Q: What does hybrid DFT (HSE06) give for monoclinic Cl2MgO4 [C2/m, #12]?
A: The calculated Eg^dir is 3.64 eV.

Task: estimate the hybrid DFT (HSE06) result for monoclinic As11P3Sr3 [P2_1, #4].
Answer: calculated Eg^dir 1.86 eV

Task: estimate the hybrid DFT (HSE06) result for orthorhombic NNaOTi [Pmmn, #59].
Answer: calculated Eg^dir 1.49 eV

Q: What does hybrid DFT (HSE06) give for Cs2KBi [F-43m]?
A: The calculated Eg^dir is 1.03 eV.

Q: What does r²SCAN+rVV10 give for monoclinic INZr [Cc, #9]?
A: The calculated Eg^dir is 1.78 eV.

Q: What does DFT (r2SCAN) give for orthorhombic Al4CO3S [Cmc2_1, #36]?
A: The calculated Eg^dir is 4.68 eV.

Q: What does hybrid DFT (HSE06) give for tetragonal BaNa2S4Sn [I-42m, #121]?
A: The calculated Eg^dir is 3.64 eV.
Experimentally, BaNa2S4Sn (I-42d) has a band gap of 3.27 eV (powder).

Q: What does hybrid DFT (HSE06) give for cubic F6HgTaTl [F-43m, #216]?
A: The calculated Eg^dir is 4.49 eV.

Task: estimate the hybrid DFT (HSE06) result for trigonal CuTe2Y [P3m1, #156].
Answer: calculated Eg^dir 2.19 eV, mass per unit volume 5.93 g/cc and formation energy with respect to competing phases 19 meV per atom

Task: estimate the hybrid DFT (HSE06) result for orthorhombic ClPS [Cmce, #64].
Answer: calculated Eg^dir 3.17 eV

Task: estimate the hybrid DFT (HSE06) result for Pr6O7Se2 [P31m] (remark: 4f levels left out).
Answer: calculated Eg^dir 4.15 eV

Task: estimate the DFT (r2SCAN) result for rhombohedral Ca2O6TiZr [R3, #146].
Answer: calculated Eg^dir 3.84 eV

Task: estimate the hybrid DFT (HSE06) result for Li2ZnMo2N4 [P31m].
Answer: calculated Eg^dir 0.78 eV

Task: estimate the r²SCAN+rVV10 result for trigonal Br2SiY2 [P-3m1, #164].
Answer: calculated Eg^dir 0.57 eV

Q: What does r²SCANh give for BaCa2Bi2 [P-3m1]?
A: The calculated Eg^dir is 2.07 eV and the mass per unit volume is 5.17 g/cc.

Task: estimate the hybrid DFT (HSE06) result for monoclinic Br4HgTl2 [P2_1, #4].
Answer: calculated Eg^dir 3.11 eV